Simulation summary

BaSrIn2Sn2H2 in Pc, 2 + 2 superlattice by GGA-PBEsol => volume 24.6 Å³ per atom
HfVSe2S2 in P-3m1, 2 + 2 superlattice by LDA => density of states within about 0.4 eV of the Fermi level 0.562 states/eV per atom, spin polarisation near the Fermi level 65.44 %, largest spin moment on one atom 1.100 μB
wurtzite zinc sulfide in No. 186 by r²SCAN => elastic constant C33 151.9 GPa, elastic constant C44 29.62 GPa, Poisson's ratio (Hill average) 0.304, longitudinal speed of sound in a polycrystal 5.506 km/s, transverse speed of sound in a polycrystal 2.921 km/s, elastic Debye temperature 360.5 K; vs lab value: C33 = 140.8 GPa, C44 = 28.6 GPa, Poisson's ratio = 0.31 (single crystal); ZnS (phase not stated): longitudinal speed of sound = 5.51 km/s; ZnS (sphalerite, F-43m): transverse speed of sound = 2.56 km/s, Debye temperature = 310 K
YScTa₂Ir₄Sb₄ in No. 4, superlattice period 2 + 2 by vdW-DF-C09 (remark: doubtful: it includes the strain energy of another functional's geometry) => formation energy -0.65 eV per atom
SrCaIr₂ in No. 26 by mBEEF => density of states within about 0.4 eV of the Fermi level 0.548 states/eV per atom
Cr₂Co in No. 227 by SCAN => computed band gap 0.00 eV
Ti2Cr in I4/mmm by TPSS => density of states within about 0.4 eV of the Fermi level 1.635 states/eV per atom
Pd₄Ag₂AlGa in No. 47, superlattice period 1 + 1 by r²SCAN => mean distance from Al to its 12 nearest neighbours 2.690 Å
ZrTiPd₄ in No. 65 by vdW-DF-cx => density of states within about 0.4 eV of the Fermi level 0.620 states/eV per atom
Ti₄CrMoCo₂ in No. 123, superlattice period 1 + 1 by MVS => density of states within about 0.4 eV of the Fermi level 0.745 states/eV per atom, spin polarisation near the Fermi level -18.45 %, largest spin moment on one atom 2.329 μB
scheelite-type calcium molybdate in No. 88 by HSE06 => computed band gap 5.05 eV; vs lab value: band gap = 4.76 eV (single crystal, optical absorption edge)
WPd₂Cd in No. 166 by PBEsol+DMFT => computed band gap 0.00 eV
Ag₂BiSb in No. 28, superlattice period 2 + 2 by r²SCAN => reflectance at 589 nm 73.72 %, extinction coefficient at 589 nm 4.472, refractive index at 193 nm 0.894, extinction coefficient at 193 nm 1.882
barium carbide (BaC₂) in No. 12 by HSE06 => formation energy -0.02 eV per atom; vs lab value: BaC2 (I4/mmm): formation enthalpy = -74.9 kJ/mol (298.15 K)
zinc metastannate (ZnSnO₃), ultrathin sheet, bilayer, parallel stacking, O over Zn by r²SCAN+rVV10 => computed band gap 0.00 eV
HfNbSi₂C₄ in No. 6, superlattice period 1 + 1 by r²SCAN => density of states within about 0.4 eV of the Fermi level 0.271 states/eV per atom
Ag₈InSbBi₂ in No. 115, superlattice period 1 + 1 by PET-OMAD-S (machine-learned potential) => volume 20.3 Å³ per atom
VSeS in No. 164, superlattice period 4 + 4 by vdW-DF-cx => density of states within about 0.4 eV of the Fermi level 0.609 states/eV per atom, spin polarisation near the Fermi level 6.79 %, largest spin moment on one atom 0.607 μB
NiPt₂Zn in No. 123 by LDA (remark: doubtful: it includes the strain energy of another functional's geometry) => formation energy -0.29 eV per atom
FeNiZn4Cd2 in P4/mmm by GGA-PBEsol => volume 14.3 Å³ per atom
LuIrAl₂ in No. 63 by MACE-MPA-0 (machine-learned potential) => elastic Debye temperature 270.4 K
AuNiO2 in R-3m by r²SCAN => density of states within about 0.4 eV of the Fermi level 0.450 states/eV per atom, spin polarisation near the Fermi level 67.15 %, largest spin moment on one atom 1.131 μB
Li₂MnBr₂Cl₂ in No. 65, superlattice period 1 + 1 by GGA-PBEsol => shear modulus (Hill average) 14.92 GPa, Young's modulus (Hill average) 37.10 GPa, highest zone-centre vibration of the computed cell 334.4 cm⁻¹, largest spin moment on one atom 4.411 μB, magnetocrystalline anisotropy (positive for an easy axis) -0.070 meV/atom, magnetocrystalline anisotropy per volume (positive for an easy axis) -0.535 MJ/m³
Gd3GaO in Pm-3m by HSE06 (remark: doubtful: the run may have ended in a false, metastable or unconverged electronic or spin state) => magnetic moment 4.39 μB per atom
Sc₂NiPd in No. 123, superlattice period 1 + 1 by OFR2 => density of states within about 0.4 eV of the Fermi level 0.677 states/eV per atom
MnCu4ZnInGa in P4mm, 2 + 2 superlattice by PBEsol+DMFT => largest lasting moment of a d shell in the paramagnet 3.410 μB, largest instantaneous moment of a d shell 3.565 μB
SiP, sheet, two layers, parallel, P over Si by HSEsol => computed smallest direct gap 2.671 eV
CsErS₂ in No. 166 by GGA-PBEsol => largest spin moment on one atom 2.751 μB
EuZnGe in No. 194 by MACE-MPA-0 (machine-learned potential) => volume 23.0 Å³ per atom
InGaBiAs in No. 25, superlattice period 1 + 1 by r²SCAN => formation energy -0.17 eV per atom
3R-molybdenum disulfide in No. 160 by r²SCAN+rVV10 => computed band gap 1.02 eV
PbS2 in Pnnm by r²SCANh => computed band gap 1.25 eV